Calculated properties

Calculations on Sc2HfIr2 (space group P-3m1, no. 164) with PBEsol yield a cell volume per atom of 19.3 Å³/atom.
With PET-MAD-S 1.6 (machine-learned potential), we obtain for Na4ZnAs2 (space group R-3m, no. 166) ((0001)-plane biaxial strain: -0.8%) a cell volume per atom of 26.1 Å³/atom.
With r²SCAN, we obtain for ordered In0.75Ga0.25Sb0.25As0.75 (space group R3m, no. 160) a cell volume per atom of 28.6 Å³/atom.
Calculations on Sr2IrRuFe2Pb4 (space group C222, no. 21) with HSEsol (remark: doubtful) yield a cell volume per atom of 23.3 Å³/atom.
With HSE06, we obtain for Fe2SnGe (space group P4/mmm) a cell volume per atom of 13.1 Å³/atom.
With r²SCAN+D4, we obtain for NaH3N3C3O3Cl (space group R3m) a cell volume per atom of 13.1 Å³/atom.
With PET-OMat-S (machine-learned potential), we obtain for TaAgCu2 (space group P4/mmm, no. 123) a cell volume per atom of 15.0 Å³/atom.
In experiments on TiMnO3 (R-3), the volume is 10.89 Å³/atom (diffraction). Calculations on TiMnO3-I with MACE-MPA-0 (machine-learned potential) (remark: not the ground state) yield a cell volume per atom of 11.4 Å³/atom.
Calculations on In4C3 (space group R-3m) with r²SCAN+D3(BJ)-ATM yield a cell volume per atom of 16.8 Å³/atom.
Calculations on Zr2N2O (space group I4/mmm, no. 139) with PBEsol (remark: doubtful: two programs disagree under PBEsol) yield a cell volume per atom of 17.6 Å³/atom.
With LDA, we obtain for In2AlAs3 (space group P3m1, no. 156) a cell volume per atom of 25.5 Å³/atom.
Calculations on MoGa2Al (space group I4/mmm, no. 139) with LDA yield a cell volume per atom of 14.4 Å³/atom.
Calculations on YScO3 (space group R32, no. 155) with PBEsol yield a cell volume per atom of 12.9 Å³/atom.
With optPBE-vdW, we obtain for Hf2N (space group P-3m1, no. 164) a cell volume per atom of 15.7 Å³/atom.
With HSE06, we obtain for SrNa2SiTe4 (space group I-42m) a cell volume per atom of 34.2 Å³/atom.
With r²SCAN+rVV10, we obtain for GeBi4Te7 (space group P-3m1, no. 164) (ε_[11-20] = -0.8%, uniaxial) a cell volume per atom of 33.4 Å³/atom.
Calculations on CdMg3S2Te2 (space group Pm) with PBEsol yield a cell volume per atom of 28.0 Å³/atom.
With r²SCAN+rVV10, we obtain for CrC (space group Fm-3m) a cell volume per atom of 8.8 Å³/atom.
Calculations on Cr4Ir3Rh (space group I4/mmm, no. 139) with LDA yield a cell volume per atom of 12.4 Å³/atom.
Calculations on CuInZrSe3 (space group P21/m, no. 11) with SCAN+rVV10 yield a cell volume per atom of 23.9 Å³/atom.
With TPSS, we obtain for ordered RuGa0.5Al0.5 (space group Fm-3m, no. 225) a cell volume per atom of 13.5 Å³/atom.
Calculations on Ca2HfZrGe2O10 (space group P-1) with PBEsol (remark: doubtful: the cell's symmetry or starting geometry may have kept it from a lower structure) yield a cell volume per atom of 13.2 Å³/atom.
Calculations on Ca7Be (space group P-6m2, no. 187) with r²SCAN yield a cell volume per atom of 37.9 Å³/atom.
Calculations on Cs2NaTaTe4 (space group I-42m, no. 121) with PBEsol yield a cell volume per atom of 39.8 Å³/atom.